Formula & Space group & System & Functional & Remark & Result & experimental value \\
\hline
lanthanum iridium platinum phosphide (La$_{2}$Ir$_{2}$Pt$_{2}$P$_{3}$) & I$\bar{4}$m2, #119 & (100) facet, 8.2 Å film & PET-MAD-S 1.6 (machine-learned potential) & - & surface energy 1.4 J/m2 & - \\
calcium platinum oxide (Ca$_{2}$PtO$_{4}$) & Pbam, #55 & (100) facet, 11.4 Å film & r²SCAN & - & ionization energy 4.4 eV & - \\
titanium ruthenium germanide (TiRu$_{4}$Ge$_{3}$) & I4/mmm, #139 & - & BEEF-vdW & doubtful: it includes the strain energy of another functional's geometry & energy of formation -0.4 eV/atom & - \\
wolframite-type ScNbO$_{4}$ & - & silver at the scandium position, 1 in 4 & HSE & - & calculated widest gap near the Fermi level 2.493 eV; calculated gap between filled and empty levels 1.601 eV; net spin moment of the cell 2 μB; largest spin moment on one atom 0.868 μB & undoped ScNbO4 (monoclinic wolframite-type, P2/c): band gap = 4.8 eV (powder, UV-vis diffuse reflectance) \\